First-principles data

PBEsol gives Fr6Se2IBr in P-6m2, No. 187 (-2% biaxial strain in the (0001) plane) (remark: without LO-TO splitting) a highest phonon wavenumber at q = 0 (without LO–TO splitting) of 144 1/cm.
r2SCAN predicts that CdHg3S3Te in Pmn21, No. 31 has a lattice parameter along the a axis of 8.575 Å, a length of lattice vector b of 7.444 Å, a lattice constant c of 7.027 Å, a density of 6.946 g cm⁻³ and an average nearest-neighbor distance of 2.593 Å.
rev-vdW-DF2 gives Mg3NbIr4 in P4/mmm a density of states within about 0.2 eV of the Fermi energy of 0.226 states/eV per atom.
r2SCAN gives intermetallic SrLa2 in I4/mmm, No. 139 a basal-plane resistivity scaling figure of merit (ρ_0λ) of 16.20 10⁻¹⁶ Ω m² and a ρλ product along [001] of 36.48 10⁻¹⁶ Ω m².
HSE06 gives intermetallic ZrGa2 in Cmcm, No. 63 a density of states within about 0.2 eV of the Fermi energy of 0.476 states/eV per atom.
LDA gives Ca2MgTe3 in P-3m1 an atomic volume of 28 Å3/atom.
optB88-vdW predicts that orthorhombic strontium zirconate in Pnma, No. 62 (+4.5% shear strain between [010] and [100]) has a calculated smallest direct gap of 3.718 eV.
SCAN+rVV10 predicts that Ta2Se5 (tantalum selenide) in Cmmm, No. 65 has an enthalpy of formation of -0.3 eV atom⁻¹.
HSE06 predicts that intermetallic La3ZnCd2 in P4/mmm, No. 123 has an enthalpy of formation of -0.4 eV atom⁻¹.
PET-OMat-S (machine-learned potential) gives intermetallic Hf7ZrAl4 in Cm, No. 8 an ω_max(Γ) of the simulation cell of 298.9 1/cm and an excess enthalpy over a mechanical mixture of P-62m Zr2Al and P-62m Hf2Al of 3.095 meV atom⁻¹.
r2SCAN gives Y3Au2In in P4/mmm an atomic volume of 24 Å3/atom.
PET-OMat-S (machine-learned potential) gives Ga2AlSb3 (gallium aluminum antimonide) in P31m, No. 157 an atomic volume of 30 Å3/atom.
PBEsol predicts that intermetallic VAgZn2 in P4/mmm, No. 123 has a B_0 of 136 GPa.
optB88-vdW predicts that stannite Ag2ZnSnTe4 (remark: doubtful: it includes the strain energy of another functional's geometry) has an enthalpy of formation of -0.2 eV atom⁻¹.
r2SCAN gives YMn2Sn2 in I4/mmm (remark: not the ground state) an enthalpy of formation of -0.4 eV atom⁻¹.
r2SCAN+D3(BJ)-ATM predicts that Mg3Zn2S3Se2 in R3m, No. 160 has a mean electronic dielectric constant ε_∞ of 4.687, a long-wavelength index of refraction (isotropic average) of 2.165 and a birefringence Δn (n_e − n_o) of -0.066.
r2SCAN gives Mg2ZnS3 in Cc (remark: without LO-TO splitting) a highest phonon wavenumber at q = 0 (without LO–TO splitting) of 356 1/cm.
HSE06 predicts that Mn3HgTe4 in R3m (remark: not the ground state) has a calculated E_g of 1.0 eV.
MACE-MPA-0 (machine-learned potential) gives intermetallic TaMnIrAl in F-43m, No. 216 a B_0 of 235 GPa.
HSE06 gives CdZn3S3Te in P3m1 (at 2 GPa) (remark: without LO-TO splitting) a highest phonon wavenumber at q = 0 (without LO–TO splitting) of 344 1/cm.
TM predicts that In5GaAl2O12 (indium gallium aluminum oxide) in P1, No. 1 (+3% biaxial strain in the (100) plane) has a calculated E_g of 1.6 eV.
LDA gives intermetallic MgZrNi2 in Fm-3m, No. 225 a density of states within about 0.2 eV of the Fermi energy of 0.677 states/eV per atom and an avg. Fermi velocity v_F of 4.681 10⁵ m/s.
r2SCAN+D3(BJ)-ATM predicts that Ba2ScAgO4 (barium scandium silver oxide) in P4/mmm, No. 123 has a static dielectric constant ε_0 of 18.
Measurements on ZnIn2Se4 (I-4) find a volume of 26.60 Å³/atom (diffraction). PET-OMAD-S (machine-learned potential) gives defect chalcopyrite zinc indium selenide an atomic volume of 26 Å3/atom.